Simulation summary

Crystal; Symmetry; Case; Functional; Remark; Result; measured
SnGe2O6; C2; -1.2% equibiaxial strain in (001); r²SCAN; -; "lattice constant b 4.880 Å; lattice constant c 5.893 Å; density 4.599 g/cm³; mean distance to the nearest neighbour 1.769 Å; shortest distance from O to its first shell of neighbours 1.738 Å; longest distance from O to its first shell of neighbours 1.949 Å"; -
LiZnGa2; P2/m; -; r²SCAN; doubtful; lattice constant b 5.627 Å; -
SiGeO4; P1; at 4 GPa; r²SCAN; doubtful; lattice constant b 7.285 Å; -
montroydite (HgO); Pnma; -; PBE+D3(BJ); doubtful; "lattice constant b 5.573 Å; mean distance to the nearest neighbour 2.066 Å; shortest distance from Hg to its first shell of neighbours 2.066 Å; longest distance from Hg to its first shell of neighbours 2.072 Å"; a = 6.613, b = 5.521, c = 3.522 Å (diffraction, on the paper's own axes)
α-NaOH; Cmcm; -; GGA-PBE; doubtful; lattice constant b 11.47 Å; b = 11.378 Å (294 K, X-ray diffraction, on the paper's own axes)
As4Se3S3; -; 2D form, -1% uniaxial strain along the shortest lattice vector; GGA-PBE; -; "lattice constant b 11.75 Å; mean distance to the nearest neighbour 2.333 Å; height between the outermost atoms 2.775 Å; shortest distance from As to its first shell of neighbours 2.278 Å; longest distance from As to its first shell of neighbours 2.458 Å; transverse strain in the plane 0.230 %"; -
AuInF4; Cmmm; -; r²SCAN+D3(BJ); doubtful; lattice constant b 7.997 Å; -
LiIrAu; Imma; -3.6% [100] uniaxial strain; GGA-PBEsol; doubtful; lattice constant b 5.462 Å; -
CuH2AsO4; Pna21; -; GGA-PBE; doubtful; lattice constant b 8.188 Å; -
AuAlTi2O6; Pmm2; -; GGA-PBEsol; doubtful; "lattice constant b 8.179 Å; lattice constant c 4.946 Å"; -
ScTeCl; -; 2D form; r²SCAN; doubtful; "lattice constant b 6.208 Å; mean distance from the Sc site to its first shell of neighbours 2.264 Å"; -
SbBN2; Cmm2; -; rev-vdW-DF2; doubtful; lattice constant b 6.179 Å; -
ZrPtPd2Si4; Pm; at 8 GPa; GGA-PBEsol; -; "lattice constant b 3.865 Å; lattice constant c 6.341 Å; density 8.752 g/cm³; mean distance to the nearest neighbour 2.446 Å; mean distance from the Pd site to its first shell of neighbours 2.604 Å"; -
TaNbO5; Pm; at 12 GPa; LDA; doubtful; "lattice constant b 3.556 Å; mean distance to the nearest neighbour 1.875 Å"; -
GeS; -; 2D form, +0.75% uniaxial strain along the shortest lattice vector; GGA-PBE; doubtful; lattice constant b 4.470 Å; -
MoGa4; Immm; -; GGA-PBEsol; -; "lattice constant b 5.920 Å; lattice constant c 7.394 Å; density 7.390 g/cm³; mean distance to the nearest neighbour 2.441 Å"; -
AuCuSn8; C222; -1% [100] uniaxial strain; GGA-PBEsol; doubtful: the k-mesh, or the interpolation on it, may be too coarse; "lattice constant b 11.72 Å; lattice constant c 6.441 Å; density 8.355 g/cm³; mean distance to the nearest neighbour 2.772 Å; shortest distance from Au to its first shell of neighbours 2.859 Å; longest distance from Au to its first shell of neighbours 2.883 Å"; -
Hf3S4Se2; -; 2D form; GGA-PBEsol; doubtful; lattice constant b 18.87 Å; -
β-ReCl4; P2/c; +2% uniaxial strain along [001]; PBE+D3(BJ); doubtful; lattice constant b 6.493 Å; ReCl4 (P2/c): a = 6.362, b = 6.273, c = 12.165 Å (X-ray diffraction, on the paper's own axes)
InAgO; Cmme; -; GGA-PBEsol; doubtful; lattice constant b 8.656 Å; -
Cs2BiVO4; C2; -; GGA-PBE; doubtful; lattice constant b 10.06 Å; -
InAuO; Cmme; -; GGA-PBEsol; doubtful; "lattice constant b 8.486 Å; lattice constant c 4.494 Å"; -
SnWSe4; P2/m; -; rev-vdW-DF2; -; "lattice constant b 3.587 Å; lattice constant c 6.930 Å; density 7.137 g/cm³; mean distance to the nearest neighbour 2.580 Å; β of the conventional cell 93.12 °; shortest distance from Sn to its first shell of neighbours 2.803 Å"; -
NaAs; P2_12_12_1; at 3 GPa; GGA-PBEsol; doubtful: the cell may not be fully relaxed; "lattice constant b 5.961 Å; lattice constant c 10.13 Å"; -